First-principles data

At the PET-OMat-S (machine-learned potential) level, Al2Si2Y (P-3m1, no. 164) (under uniaxial strain of +1.2% in the [1-100] direction) shows a volume of 20.2 Å³/atom. In experiments on unstrained Al2Si2Y (P-3m1), the volume is 20.06 Å³/atom (diffraction).
According to rev-vdW-DF2, ReSe2Te2W (P-6m2, no. 187) has a volume of 23.2 Å³/atom.
According to GGA-PBEsol, PbZnSe2 (R-3m) has a ρ_calc of 7.809 g cm⁻³, a ⟨dNN⟩ of 2.764 Å, an a-axis lattice constant of 3.983 Å, a c-axis lattice parameter of 19.99 Å and a mean Se-site bond distance (CN = 3) of 2.679 Å.
At the r2SCAN meta-GGA level, FeO6Sr2Ta (P4/mmm, no. 123) (under uniaxial strain of +0.5% in the [100] direction) shows a volume of 12.7 Å³/atom. As measured, unstrained FeO6Sr2Ta (P21/c) has a volume of 12.57 Å³/atom (diffraction).
According to GGA-PBEsol, BaO6PbTi2 (Amm2, no. 38) (under uniaxial strain of -0.8% in the [001] direction) has a longest Ba bond length in the first coordination shell of 2.889 Å and an average strain perpendicular to the loading direction of 0.122 %.
According to GGA-PBE, CoNiPd (P3m1, no. 156) has a DOS near EF (about ±0.2 eV) of 1.177 states/eV per atom, a mean Fermi speed of 3.103 10⁵ m/s, a near-EF spin polarization of -71.66 % and a maximum local spin moment of 1.905 μB.
According to GGA-PBE, C2Ge3Si5 (I-4m2, no. 119) (+3% (001) biaxial strain) has an a-axis lattice constant of 3.678 Å, a c-axis lattice parameter of 25.44 Å, a ρ_calc of 3.690 g cm⁻³, a ⟨dNN⟩ of 2.189 Å, a shortest Si–X distance (X in the first shell) of 2.081 Å and a longest Si bond length in the first coordination shell of 2.348 Å.
According to GGA-PBE, InAl3Sb4 (Pm) has a ρ_calc of 4.478 g cm⁻³, a ⟨dNN⟩ of 2.713 Å, an a-axis lattice constant of 7.347 Å, a lattice constant b of 4.459 Å, a c-axis lattice parameter of 7.729 Å and an angle between the a and c axes of the conventional cell of 90.01 °.
According to DFT-LDA, Ga3Sc2AlPN5 (P3) (+1.5% biaxial strain in the (11-20) plane) has a calculated band gap of 2.24 eV.
At the RPBE level, CsCl-type LiAg (Pm-3m) shows a DOS near EF (about ±0.2 eV) of 0.294 states/eV per atom, a modulus of rigidity (Hill average) of 12.75 GPa, a Hill-averaged Young's modulus of 34.12 GPa, an elastic tensor component C11 of 40.54 GPa, an elastic tensor component C12 of 32.62 GPa and an elastic tensor component C44 of 26.37 GPa.
At the PBE0@PBE level, AlIMgSe2 (P2/m, no. 10) ([001], [010] shear strain component = +3.6%) (remark: doubtful: the k-points may have missed a band edge, or a crossing of bands) shows a calculated band gap of 2.63 eV.
At the PET-OMat-S (machine-learned potential) level, GePdPtSi (Pm, no. 6) shows a volume of 16.0 Å³/atom.
According to GGA-PBE, Ba6In5N (R-3c) (-3.6% biaxial strain in the (11-20) plane, other dimensions held) has a ⟨dNN⟩ of 2.861 Å, a shortest N–X distance (X in the first shell) of 2.724 Å and a longest N bond length in the first coordination shell of 2.762 Å.
At the DFT-LDA level, α-N4Si3 (-2.25% (0001) biaxial strain) shows a directionally averaged hole effective mass (harmonic mean) of 1.540 m0.
At the PET-OMAD-S (machine-learned potential) level, Cu2STe (P3m1, no. 156) shows a minimum optical phonon frequency ω_min at the Γ point (imaginary modes negative) of 29.93 cm^-1.
At the GGA-PBE level, MoReSe4 (P-6m2, no. 187) (remark: doubtful: it includes the strain energy of another functional's geometry) shows a formation energy of -0.34 eV/atom.